## ordered Sn0.2Ge0.8 (No. 88)
HSE06 results
calculated Eg: 0.44 eV

## Zr4AlBi2N2 (No. 194)
r2SCAN results
net magnetic moment μ: 0.00 Bohr magnetons per atom

## 4Hb-TaS2 (P63/mmc)
r2SCAN+rVV10 results
remark: the magnetic order is undecided
net magnetic moment μ: 0.00 Bohr magnetons per atom

## Mg4TeSe3 (Pmn21)
HSE06 results
calculated Eg: 2.61 eV

## Rb4Dy3BiO8 (No. 194)
HSE06 results
remark: 4f levels left out
calculated Eg (with SOC): 3.52 eV

## Ba2Pd3PtTl2In2 (No. 115)
r2SCAN results
average volume per atom: 25.3 Å³ per atom

## Bi2Sc3SbO12 (P2/c)
r2SCAN+rVV10 results
net magnetic moment μ: 0.00 Bohr magnetons per atom

## GaOCl (gallium oxychloride) (No. 29)
HSE06 results
calculated Eg: 4.18 eV

## OsGe20Te2 (No. 164)
r2SCAN+rVV10 results
heat of formation: 0.03 eV atom⁻¹

## BaW6O12 (I4/m)
r2SCAN results
average volume per atom: 12.2 Å³ per atom

## SrCdB2O5 (No. 15)
PBE0 results
average volume per atom: 12.0 Å³ per atom
lab value: volume 11.88 Å³/atom (296 K, diffraction)

## RuIr2Ge7 (No. 139)
r2SCAN results
net magnetic moment μ: 0.00 Bohr magnetons per atom